When hexagonal Ti6AlSn [P-6m2] (1 + 1 superlattice) is calculated with PET-MAD-S 1.6 (machine-learned potential), the enthalpy of formation is -0.32 eV per atom.
When trigonal ordered ScTa0.5Nb0.5N2 [P3m1] (3 + 3 superlattice) is calculated with HSE06, the calculated band gap is 0.38 eV.
When tetragonal BaMgSbH [P4/nmm] is calculated with PBEsol, the reciprocal of the direction-averaged inverse hole effective mass is 0.353 m_0.
We ran PBEsol on orthorhombic ordered NiZn0.5Hg0.5Ga [Pmmm] (1 + 1 superlattice) and found that its enthalpy of formation is -0.18 eV per atom.
When tetragonal PbZr3 [I4/mmm] is calculated with MS1, the density of states within about 0.4 eV of the Fermi energy is 1.064 states/eV per atom.
When tetragonal CoInSn [P4/mbm] (1 + 1 superlattice) is calculated with MACE-MPA-0 (machine-learned potential), the compression modulus is 89 GPa.
We ran HSE06 on rhombohedral LiSmTeSe [R-3m] (2 + 2 superlattice) and found that its net magnetic moment μ is 1.25 μB/atom.
We ran PBEsol on cubic ScAgCuIn [F-43m] and found that its density of states within about 0.4 eV of the Fermi energy is 0.386 states/eV per atom, its Hill-averaged shear modulus GH is 36.39 GPa, its Young's modulus (Voigt–Reuss–Hill average) is 97.87 GPa, its second-order elastic constant C11 is 124.2 GPa, its second-order elastic constant C12 is 95.38 GPa and its second-order elastic constant C44 is 66.48 GPa.
We ran PBEsol on cubic TiFeIrAl [F-43m] and found that its atomic volume is 13.0 Å^3/atom.
When clausthalite (PbSe) is calculated with LDA (remark: doubtful: the gap is so narrow that the bands may be crossed or inverted), the calculated band gap is 0.04 eV. Experiment gives it a band gap of 0.26 eV (halite, 298 K).
We ran PBEsol on trigonal ordered Mg0.5Zn0.5Pd3Cu2 [P-3m1] (2 + 2 superlattice) and found that its density of states within about 0.4 eV of the Fermi energy is 0.273 states/eV per atom.
We ran WC on GeBi2S2Te2 [Imm2] (remark: doubtful: it includes the strain energy of another functional's geometry) and found that its enthalpy of formation is -0.13 eV per atom.
We ran optPBE-vdW on orthorhombic LuScMn2Ru2Si4 [C222] and found that its net magnetic moment μ is 0.54 μB/atom.
We ran r²SCAN on CuAu-type NiPt and found that its density of states within about 0.4 eV of the Fermi energy is 1.040 states/eV per atom, its spin polarisation in the vicinity of the Fermi level is -56.19 % and its largest single-site spin moment (m_max) is 0.889 Bohr magnetons. As measured, Ni0.5Pt0.5 (alloy, Fm-3m) has an ordered moment of 0.28 μB (for Ni, magnetic diffuse neutron scattering).
When La2Pd2Ga4SiGe [Pmm2] (1 + 1 superlattice) is calculated with vdW-DF-C09, the density of states within about 0.4 eV of the Fermi energy is 0.281 states/eV per atom.
We ran PBEsol on tetragonal RhAuCd2In2 [P4mm] (1 + 1 superlattice) and found that its compression modulus is 86 GPa.
We ran WC on orthorhombic LaNi2Pb [Pmma] and found that its density of states within about 0.4 eV of the Fermi energy is 0.768 states/eV per atom.
When monoclinic TiVB2 [P21/m] (4 + 4 superlattice) is calculated with PET-MAD-S 1.6 (machine-learned potential), the compression modulus is 196 GPa.
When USbTe [P4/nmm] is calculated with r²SCAN, the density of states within about 0.4 eV of the Fermi energy is 0.938 states/eV per atom, the spin polarisation in the vicinity of the Fermi level is 83.48 % and the largest single-site spin moment (m_max) is 2.642 Bohr magnetons. In the lab, it shows an ordered moment of 1.93 μB (tetragonal P4/nmm, single crystal, for U, magnetization).
When monoclinic ordered Mg0.5Zn0.5S0.5Se0.25Te0.25 [Pm] (2 + 2 superlattice) is calculated with HSE06, the density is 3.833 g/cm^3, the mean NN distance is 2.449 Å, the a-axis lattice constant is 8.239 Å, the cell length b is 4.105 Å, the lattice constant c is 11.53 Å and the cell angle beta (conventional cell) is 90.08 degrees.
When orthorhombic BaEuZn4Si3Ge [Amm2] (1 + 1 superlattice) is calculated with MGGAC, the spin polarisation in the vicinity of the Fermi level is 67.36 % and the largest single-site spin moment (m_max) is 6.559 Bohr magnetons.
When Hf6MnInBi [P-6] is calculated with MACE-MPA-0 (machine-learned potential), the second-order elastic constant C44 is 71.31 GPa, the maximum zone-centre phonon frequency ω_max of the modelled cell is 229.2 cm-1, the ν_VRH is 0.315, the speed of sound (longitudinal, polycrystalline) is 3.679 km s⁻¹, the vt (polycrystal) is 1.913 km s⁻¹ and the Debye temperature from elastic constants is 229.9 K.
We ran HSE06 on monoclinic Pd3CuIn [C2/c] and found that its density of states within about 0.4 eV of the Fermi energy is 0.273 states/eV per atom.
When tetragonal Ca2ZrSiO6 [P4/mmm] (1 + 1 superlattice) is calculated with PBEsol, the compression modulus is 179 GPa.